Compound, Space group, Case, Method, Result, expt.
GaInCu₂O₄, "P3̄m1, trigonal", -, DFT-PBE, unit-cell parameter a 3.186 Å; c-axis lattice parameter 11.64 Å; crystal density 6.092 g/cc; average nearest-neighbour interatomic distance 1.922 Å; minimum distance from Ga to its nearest neighbors 2.075 Å; maximum distance from Ga to its first-shell neighbors 2.075 Å, -
InGaAl2O6, R3, -, DFT-PBEsol, unit-cell parameter a 5.008 Å; c-axis lattice parameter 13.56 Å; crystal density 5.657 g/cc; average nearest-neighbour interatomic distance 1.913 Å, -
Bi₅Hf₃La, "P6̄2m, hexagonal", -, DFT-PBE, unit-cell parameter a 9.571 Å; c-axis lattice parameter 4.625 Å; crystal density 7.781 g/cc; average nearest-neighbour interatomic distance 2.884 Å; minimum distance from Hf to its nearest neighbors 2.814 Å; maximum distance from Hf to its first-shell neighbors 2.889 Å, -
CeOTe, P3m1, +1.6% biaxial strain in the (11-20) plane, DFT-PBE, unit-cell parameter a 3.892 Å; c-axis lattice parameter 18.07 Å; crystal density 6.045 g/cc; average nearest-neighbour interatomic distance 2.651 Å; minimum distance from O to its nearest neighbors 2.274 Å; maximum distance from O to its first-shell neighbors 2.436 Å, -
HfWN2, P-6m2, -1.2% uniaxial strain along [0001], DFT-PBEsol, unit-cell parameter a 2.928 Å; c-axis lattice parameter 5.781 Å; crystal density 15.10 g/cc; average nearest-neighbour interatomic distance 2.185 Å; minimum distance from W to its nearest neighbors 2.145 Å; maximum distance from W to its first-shell neighbors 2.145 Å, -
PbLaScO4, I4mm, +3% uniaxial strain along [001], DFT-PBEsol, unit-cell parameter a 3.867 Å; c-axis lattice parameter 13.69 Å; crystal density 7.380 g/cc; average nearest-neighbour interatomic distance 2.130 Å; minimum distance from Pb to its nearest neighbors 2.146 Å; maximum distance from Pb to its first-shell neighbors 2.146 Å, -
W₂LaLiO₈, "I4̄, tetragonal", -1% biaxial strain in the (001) plane, DFT-PBEsol, unit-cell parameter a 5.244 Å; c-axis lattice parameter 11.34 Å; crystal density 6.831 g/cc; average nearest-neighbour interatomic distance 1.906 Å; minimum distance from W to its nearest neighbors 1.798 Å; maximum distance from W to its first-shell neighbors 1.802 Å, -
wurtzite ZnSe, P63mc, +1% biaxial strain in the (0001) plane, DFT-PBE, unit-cell parameter a 4.091 Å; c-axis lattice parameter 6.615 Å; crystal density 5.001 g/cc; average nearest-neighbour interatomic distance 2.492 Å; minimum distance from Zn to its nearest neighbors 2.492 Å; maximum distance from Zn to its first-shell neighbors 2.499 Å, "unstrained ZnSe (wurtzite, P63mc): a = 3.98, c = 6.53 Å, density 5.266 g/cm³"
WV₈Ta₃, "R3m, rhombohedral", +2.4% biaxial strain in the (0001) plane, DFT-PBE, unit-cell parameter a 5.138 Å; c-axis lattice parameter 23.97 Å; crystal density 10.31 g/cc; average nearest-neighbour interatomic distance 2.621 Å; minimum distance from V to its nearest neighbors 2.474 Å; maximum distance from V to its first-shell neighbors 2.575 Å, -
HfSi₃C₂Ge₂, "P3m1, trigonal", at 3 GPa, DFT-PBE, unit-cell parameter a 3.194 Å; c-axis lattice parameter 13.54 Å; crystal density 5.997 g/cc; average nearest-neighbour interatomic distance 2.111 Å; minimum distance from Hf to its nearest neighbors 2.225 Å; maximum distance from Hf to its first-shell neighbors 2.225 Å, -
ThCr2Si2-type Pd₂BaAs₂, -, -, DFT-r2SCAN, unit-cell parameter a 4.492 Å; c-axis lattice parameter 10.60 Å; crystal density 7.762 g/cc; average nearest-neighbour interatomic distance 2.752 Å, "a = 4.486, c = 10.315 Å (high-temperature form, ThCr2Si2 type)"
IrSi, "P2₁3, cubic", -, DFT-PBEsol, unit-cell parameter a 4.729 Å; crystal density 13.84 g/cc; average nearest-neighbour interatomic distance 2.468 Å; minimum distance from Si to its nearest neighbors 2.468 Å; maximum distance from Si to its first-shell neighbors 2.934 Å, IrSi (Pnma): density 13.065 g/cm³ (X-ray)
ordered Hf₀.₄Ti₀.₆N, "Immm, orthorhombic", -1.6% biaxial strain in the (001) plane, DFT-r2SCAN, unit-cell parameter a 3.040 Å; unit cell dimension b 4.302 Å; c-axis lattice parameter 15.58 Å; crystal density 9.302 g/cc; average nearest-neighbour interatomic distance 2.134 Å; minimum distance from Hf to its nearest neighbors 2.151 Å, -
CdSn2ZnO4, P4/nmm, -, PBE+D3(BJ), unit-cell parameter a 3.949 Å; c-axis lattice parameter 15.93 Å; crystal density 6.407 g/cc; average nearest-neighbour interatomic distance 2.155 Å, -
Al₂Cu₉Ru, "P3̄m1, trigonal", at 5 GPa, DFT-r2SCAN, unit-cell parameter a 4.054 Å; c-axis lattice parameter 9.927 Å; crystal density 8.543 g/cc; average nearest-neighbour interatomic distance 2.452 Å; minimum distance from Cu to its nearest neighbors 2.427 Å; maximum distance from Cu to its first-shell neighbors 2.873 Å, -
NbVTe₄, "P6̄m2, hexagonal", at 4 GPa, rev-vdW-DF2, unit-cell parameter a 3.548 Å; c-axis lattice parameter 13.18 Å; crystal density 7.561 g/cc; average nearest-neighbour interatomic distance 2.725 Å; ⟨d⟩ from the V site to its 6 NNs 2.678 Å, -
SnHfGe₂O₈, "Cmm2, orthorhombic", +1.5% biaxial strain in the (001) plane, DFT-PBEsol, unit-cell parameter a 6.596 Å; unit cell dimension b 6.635 Å; c-axis lattice parameter 6.069 Å; crystal density 7.133 g/cc; average nearest-neighbour interatomic distance 1.932 Å; minimum distance from Ge to its nearest neighbors 1.897 Å, -
Ni₁₂PrNdAs₇, "P6̄, hexagonal", -, DFT-PBE, unit-cell parameter a 9.392 Å; c-axis lattice parameter 3.902 Å, -
AlInO₃, "C2/m, monoclinic", at 2 GPa, DFT-PBE, unit-cell parameter a 12.94 Å; unit cell dimension b 3.186 Å; c-axis lattice parameter 5.956 Å; crystal density 5.233 g/cc; average nearest-neighbour interatomic distance 1.849 Å; minimum distance from Al to its nearest neighbors 1.761 Å, -
BiAsPI, "P3m1, trigonal", -, DFT-PBEsol, unit-cell parameter a 3.835 Å; c-axis lattice parameter 24.64 Å; crystal density 7.012 g/cc; average nearest-neighbour interatomic distance 2.817 Å; minimum distance from I to its nearest neighbors 3.162 Å; maximum distance from I to its first-shell neighbors 3.835 Å, -
ordered Hf₀.₇₅Zr₀.₂₅N, "Imm2, orthorhombic", +1% uniaxial strain along [010], DFT-r2SCAN, unit-cell parameter a 3.141 Å; unit cell dimension b 10.97 Å; c-axis lattice parameter 5.442 Å; crystal density 12.09 g/cc; average nearest-neighbour interatomic distance 2.262 Å; minimum distance from Hf to its nearest neighbors 2.255 Å, -
Ni₅Pd₂, "C2/m, monoclinic", spins ferromagnetic, DFT-PBEsol, "unit-cell parameter a 8.071 Å; unit cell dimension b 3.577 Å; c-axis lattice parameter 5.722 Å; crystal density 10.28 g/cc; average nearest-neighbour interatomic distance 2.518 Å; ∠(a, c) of the conventional cell 98.17 °", -
α-MnTe, P63/mmc, -, DFT-PBE, unit-cell parameter a 4.099 Å; c-axis lattice parameter 6.446 Å; crystal density 6.462 g/cc; average nearest-neighbour interatomic distance 2.863 Å, "a = 4.12, c = 6.69 Å (NiAs type), density 6 g/cm³ (hexagonal, 298 K)"
ordered W₀.₅Mo₀.₅N, "P3m1, trigonal", -1.5% biaxial strain in the (0001) plane, DFT-PBE, unit-cell parameter a 2.818 Å; c-axis lattice parameter 11.62 Å; crystal density 12.79 g/cc; average nearest-neighbour interatomic distance 2.154 Å; minimum distance from N to its nearest neighbors 2.128 Å; maximum distance from N to its first-shell neighbors 2.246 Å, -
ordered Cd₀.₅Zn₀.₅O, "P3m1, trigonal", -2.25% biaxial strain in the (0001) plane, DFT-PBE, unit-cell parameter a 3.338 Å; c-axis lattice parameter 17.48 Å; crystal density 6.198 g/cc; average nearest-neighbour interatomic distance 2.046 Å; minimum distance from O to its nearest neighbors 1.954 Å; maximum distance from O to its first-shell neighbors 2.205 Å, -
W3MoSe4Te3S, Pm, -, PBE+D3(BJ), "unit-cell parameter a 5.758 Å; unit cell dimension b 3.340 Å; c-axis lattice parameter 13.15 Å; crystal density 9.052 g/cc; average nearest-neighbour interatomic distance 2.548 Å; ∠(a, c) of the conventional cell 90.32 °", -
LuNi4Cu5Zn2, P4/mbm, -, DFT-PBE, unit-cell parameter a 7.995 Å; c-axis lattice parameter 4.949 Å, -
Ni3Cu3Sn2, Pmm2, at 6 GPa, DFT-PBE, unit-cell parameter a 4.263 Å; unit cell dimension b 5.363 Å; c-axis lattice parameter 4.608 Å; crystal density 9.522 g/cc; average nearest-neighbour interatomic distance 2.584 Å; minimum distance from Sn to its nearest neighbors 2.634 Å, -
Sn₂HfSiO₈, "Cmmm, orthorhombic", +1.5% biaxial strain in the (001) plane, DFT-PBEsol, unit-cell parameter a 6.628 Å; unit cell dimension b 6.685 Å; c-axis lattice parameter 6.124 Å; crystal density 7.001 g/cc; average nearest-neighbour interatomic distance 1.927 Å; minimum distance from Sn to its nearest neighbors 2.052 Å, -
ordered Zr₀.₅Ti₀.₅Si₂, "Amm2, orthorhombic", +1.2% biaxial strain in the (001) plane, DFT-PBEsol, unit-cell parameter a 3.650 Å; unit cell dimension b 3.636 Å; c-axis lattice parameter 13.88 Å; crystal density 4.532 g/cc; average nearest-neighbour interatomic distance 2.551 Å; minimum distance from Si to its nearest neighbors 2.418 Å, -
Ti2Ru3Al3, P-4m2, -, DFT-PBE, unit-cell parameter a 3.788 Å; c-axis lattice parameter 8.155 Å; crystal density 6.809 g/cc; average nearest-neighbour interatomic distance 2.667 Å; minimum distance from Ti to its nearest neighbors 2.650 Å; maximum distance from Ti to its first-shell neighbors 2.921 Å, -
HoCoO3, Pnma, -, PBE+U, unit-cell parameter a 5.465 Å; unit cell dimension b 7.385 Å; c-axis lattice parameter 5.142 Å, "a = 5.416, b = 7.375, c = 5.144 Å (diffraction, on the paper's own axes)"